{"formula": "tetragonal Mn₂Zr₂CSi₂", "sg": "I4/mmm", "xc": "PBEsol", "heat of formation [eV per atom]": -0.7}
{"formula": "triclinic C₁₂H₁₀Cl₂HgN₂O₄", "sg": "P1̄", "case": "at 2 GPa", "xc": "HSE06+D3", "electron effective mass m* [m₀]": 3.33}
{"formula": "tetragonal Mn₄VFeTi₂N₂", "sg": "I4/mmm", "xc": "r2SCAN", "remark": "doubtful: it includes the strain energy of another functional's geometry", "heat of formation [eV per atom]": -0.3}
{"formula": "γ-glycine (C2H5NO2)", "sg": "P31", "case": "at 1 GPa", "xc": "DD-r2SCANH", "calculated bandgap energy [eV]": 9.5, "observed": "C2H5NO2 (P31) at ambient pressure: optical gap = 4.86 eV (UV-vis transmission)"}
{"formula": "tetragonal K₄WO₅", "sg": "I4", "xc": "HSE06", "volume [Å³ per atom]": 18}
{"formula": "orthorhombic BiNbO₄", "sg": "Cmc2₁", "case": "-2% uniaxial strain along [010]", "xc": "PBEsol", "volume [Å³ per atom]": 13, "observed": "unstrained BiNbO4 (P-1): volume = 13.55 Å³/atom (diffraction)"}
{"formula": "tetragonal AgGa₅", "sg": "I4/mcm", "xc": "HSE06", "volume [Å³ per atom]": 19}
{"formula": "Al5Ga2P6As", "sg": "R3m", "case": "at 3 GPa", "xc": "r2SCAN", "volume [Å³ per atom]": 20}
{"formula": "Be4OsGe", "sg": "F-43m", "xc": "MACE-MPA-0 (machine-learned potential)", "volume [Å³ per atom]": 10}
{"formula": "tetragonal U₃Si₂B₂", "sg": "I4/mmm", "xc": "PBEsol+SOC", "calculated bandgap energy [eV]": 0.0}
{"formula": "tetragonal CaAl₂S₄", "sg": "I422", "case": "+0.8% uniaxial strain along [100]", "xc": "HSE06", "electron effective mass m* [m₀]": 0.46}
{"formula": "monoclinic MnZn₆Ga₆", "sg": "C2/m", "xc": "LDA", "density of states within about 0.4 eV of the Fermi energy [states/eV per atom]": 0.458, "spin polarization near EF [%]": -26.26, "max. atomic spin moment ms [μ_B]": 2.246}
{"formula": "monoclinic Hf₂PtSe₃Te₃", "sg": "Cm", "case": "-0.8% uniaxial strain along [100]", "xc": "HSE06+D3", "longest Pt bond length in the first coordination shell [angstrom]": 2.705, "avg. transverse strain εT [%]": 0.137}
{"formula": "tetragonal CaNi₂Al", "sg": "P4/mmm", "xc": "r2SCAN", "density of states within about 0.2 eV of the Fermi energy [states/eV per atom]": 0.549}
{"formula": "tetragonal YLuBi₂", "sg": "P4/mmm", "xc": "PBEsol", "heat of formation [eV per atom]": -0.9}
{"formula": "hexagonal PtZn₂Ge", "sg": "P6₃/mmc", "xc": "MACE-MPA-0 (machine-learned potential)", "lowest zone-centre optic mode frequency (negative when imaginary) [cm-1]": 45.01}